{"compound": "Hf3Zr2N5", "space_group": "C2/m", "system": "substitutional O on the N site (O_{N}) (next to 6 Hf), 1/15 substitution", "method": "DFT-PBEsol", "remark": "doubtful: it includes the strain energy of another functional's geometry", "substitution energy [eV]": -0.95}
{"compound": "MgPbO2", "space_group": "P4/nmm", "system": "(100) surface, 8.0 Å film", "method": "vdW-DF-cx", "remark": "doubtful: it includes the strain energy of another functional's geometry", "surface energy [J/m²]": 1.12}
{"compound": "1T-titanium diselenide", "system": "atomically thin sheet, 2 ML", "method": "DFT (LDA)", "density of states within about 0.2 eV of the Fermi level [states/eV per atom]": 0.304}
{"compound": "Al3Pb", "space_group": "Pm-3m", "method": "PET-MAD-S 1.6 (machine-learned potential)", "highest zone-centre vibration of the computed cell [cm⁻¹]": 204.5}
{"compound": "MnP-type platinum silicide", "method": "RPBE", "remark": "doubtful: it includes the strain energy of another functional's geometry", "formation energy [eV per atom]": -0.60, "measured": "formation enthalpy -120 kJ/mol, or -0.62 eV/atom (298.15 K)"}
{"compound": "InAlPSb", "space_group": "R3m", "system": "neutral Al on the Sb site (Al_{Sb}), relative to the pure elements, supercell of 28 atoms", "method": "PET-MAD-S 1.6 (machine-learned potential)", "formation energy [eV]": 0.51}
{"compound": "Co3Cu", "space_group": "P-6m2", "system": "Ni substituting for Co (next to 12 Co), 8.33% Ni", "method": "DFT-PBE", "density of states within about 0.4 eV of the Fermi level [states/eV per atom]": 0.972, "spin polarisation near the Fermi level [%]": -65.09, "net spin moment of the cell [μB]": 18.64, "largest spin moment on one atom [μB]": 1.648}
{"compound": "GaAs (gallium arsenide)", "method": "PET-OMat-S (machine-learned potential)", "bulk modulus [GPa]": 59, "measured": "bulk modulus 75 GPa (cubic)"}